First-principles data

| compound | space group | case | observed | method | remark | result |
|---|---|---|---|---|---|---|
| orthorhombic boron nitride | #42 | - | BN (hexagonal (layered), P63/mmc): smallest direct gap = 6.42 eV (film, 300 K, photocurrent excitation spectroscopy) | PBE0@PBE | - | calculated smallest valence-to-conduction band gap at the same k-point 6.631 eV |
| trigonal W₂S₃Se | #156 | neutral S-on-Se antisite (S_Se), supercell of 24 atoms | - | rev-vdW-DF2 | - | average nearest-neighbor outward relaxation at the defect site -0.020 Å; largest host-atom relaxation distance 0.020 Å |
| monoclinic Nb₄As₃P | #8 | - | - | r2SCAN+D3(BJ)-ATM | - | density of electronic states g(E) within roughly 0.4 eV on either side of the Fermi level 0.241 states/eV per atom |
| β-FeB | Pnma | (010) surface, 8.8 Å film | - | DFT-PBEsol | - | density of electronic states g(E) within roughly 0.2 eV on either side of the Fermi level 0.872 states/eV per atom; degree of spin polarisation around E_F -56.50 %; largest local spin magnetic moment μ_spin 1.598 Bohr magnetons |
| 3C-aluminum nitride | - | neutral Al vacancy (V_Al), supercell of 32 atoms | undoped AlN (zincblende, F-43m): band gap = 5.4 eV (298 K) | DFT-HSE06 | - | calculated maximum gap around the Fermi energy 2.213 eV; calculated occupied-unoccupied gap 1.357 eV; total spin magnetic moment of the cell 3 Bohr magnetons; largest local spin magnetic moment μ_spin 0.471 Bohr magnetons |
| rhombohedral MgNiO₂ | #166 | neutral O vacancy (V_O), supercell of 28 atoms | - | DFT-PBE | - | total spin magnetic moment of the cell 12 Bohr magnetons; largest local spin magnetic moment μ_spin 1.542 Bohr magnetons |
| BeNi | P4/mmm | neutral Be-on-Ni antisite, under -0.8% of biaxial strain in the (001) plane, 32-atom cell | - | DFT-PBEsol | - | average nearest-neighbor outward relaxation at the defect site 0.005 Å; largest host-atom relaxation distance 0.032 Å |
| monoclinic Bi₂SbGaTe₆ | #8 | - | - | rev-vdW-DF2 | - | average volume per atom 32.5 Å3/atom |
| half-Heusler TiNiSi | - | - | - | DFT-PBEsol | doubtful | average electronic part of the relative permittivity 21.31; zero-frequency electronic refractive index (directional average) 4.616 |
| InAlPAs | P3m1 | neutral As vacancy (site 3 of 3), 36-atom cell | - | DFT-r2SCAN | doubtful | total spin magnetic moment of the cell 0.334 Bohr magnetons; largest local spin magnetic moment μ_spin 0.029 Bohr magnetons |
| cubic gold diantimonide | #205 | Li substituting for Au (Li_Au), 1/8 substitution | - | DFT (LDA) | - | substitution energy E_sub -0.04 eV |
| tetragonal PZT 50/50 | #107 | F substituting for O (F_O) (site 2 of 3), doped with 8.33% fluorine | - | DFT (LDA) | doubtful | total spin magnetic moment of the cell 0.500 Bohr magnetons; largest local spin magnetic moment μ_spin 0.286 Bohr magnetons |
| rhombohedral GeBi₂Te₄ | #166 | Br substituting for Te (Br_Te) (3-fold site), 1/16 substitution | undoped GeBi2Te4 (R-3m): band gap = 0.18 eV | DFT (LDA) | - | calculated maximum gap around the Fermi energy 0.588 eV; calculated occupied-unoccupied gap 0.000 eV |
| BiSb₃O₂S₄ | - | nanosheet | - | DFT-PBEsol | doubtful | CBM depth below vacuum 3.67 eV |
| beta-tin nitride | - | (0001) slab, t_film = 8.6 Å | - | DFT-PBEsol | - | average nearest-neighbor distance ⟨d_NN⟩ 2.007 Å; vertical distance between the film's topmost and bottommost nuclei 7.620 Å; shortest interatomic contact 1.951 Å |
| In2Ga3AlSb6 | Cm | - | - | DFT-r2SCAN | - | formation enthalpy -0.22 eV/atom |
| hexagonal ScZn₂Te₃H | #187 | (112̄0) slab, t_film = 5.8 Å | - | DFT-r2SCAN | - | ionisation energy 5.39 eV |
| corundum-type In2O3 | R-3c | (0001) surface, 9.7 Å film | bulk In2O3 (cubic, Ia-3): band gap = 2.8 eV (direct) | PBE0@PBE | - | calculated smallest valence-to-conduction band gap at the same k-point 3.522 eV |
| orthorhombic titanium monosilicide | #65 | neutral Si vacancy (V_Si), supercell of 32 atoms | - | DFT-PBEsol | - | average nearest-neighbor outward relaxation at the defect site -0.016 Å; largest host-atom relaxation distance 0.059 Å |
| hexagonal TaNbC₂ | #187 | (112̄0) slab, t_film = 9.2 Å | - | DFT-PBEsol | - | average nearest-neighbor distance ⟨d_NN⟩ 2.083 Å; vertical distance between the film's topmost and bottommost nuclei 7.904 Å; shortest interatomic contact 2.020 Å |
| Ga2B2N2SbAs | Pm | - | - | rSCAN | - | density of electronic states g(E) within roughly 0.4 eV on either side of the Fermi level 0.049 states/eV per atom |
| orthorhombic pentatantalum trisilicide | #69 | As substituting for Si (As_Si) (9-fold site), 1/12 substitution | - | DFT-PBEsol | - | cell parameter a 9.201 Å; cell length b 9.225 Å; lattice constant c 11.83 Å; average distance from the impurity site to the 9 nearest atoms 2.609 Å; ΔV_atom/V_atom 0.350 % |
| orthorhombic cadmium telluride | #44 | Sb substituting for Te (Sb_Te), +1% (110) epitaxial strain, dopant fraction 1/16 | - | DFT-PBEsol | - | substitution energy E_sub 1.48 eV |
| L10 PdPt | - | (1 0 1) slab, t_film = 11.4 Å | - | WC | - | density of electronic states g(E) within roughly 0.2 eV on either side of the Fermi level 2.055 states/eV per atom |
| CrSiTeS₂ | - | nanosheet | - | rSCAN | not the ground state; doubtful: it includes the strain energy of another functional's geometry | ΔE_mix vs. isostructural 2D CrSiTe₃ and 2D CrSiS₃ 25.43 meV per atom |
| NbO2 | I41/a | (110) surface, 6.9 Å film | - | PET-MAD-S 1.6+D3(BJ) (machine-learned potential) | - | surface energy per unit area 1.22 J m⁻² |
| orthorhombic RuNiGe₂ | #31 | (0 1 0) slab, t_film = 5.6 Å | - | DFT-r2SCAN | - | surface energy per unit area 2.44 J m⁻² |
| defect chalcopyrite cadmium gallium selenide | - | - | - | DFT-PBE | - | elastic tensor component C44 26.59 GPa |
| Hf₄PtCd | - | (100) slab, film thickness ca. 12 Å, Miller indices {001} in the underlying tetragonal lattice, Nb substitution at the outermost Hf positions | - | DFT-PBE | - | density of electronic states g(E) within roughly 0.2 eV on either side of the Fermi level 1.135 states/eV per atom |
| Nb2Mo3 | C2/m | - | - | DFT-PBEsol | - | wavenumber of the lowest-lying optical phonon at the Brillouin zone centre (negative if imaginary) 150.8 cm-1 |
| trigonal sulfur | #152 | Sb on a lattice site (Sb_S), 1/27 substitution | undoped S (orthorhombic, Fddd): band gap = 2.6 eV | r2SCANh | doubtful | calculated maximum gap around the Fermi energy 1.883 eV |
| monoclinic SnSi₂ | #12 | (1 0 0) slab, slab thickness 12.3 Å, H-passivated | - | DFT-HSE06 | - | ionisation energy 4.81 eV |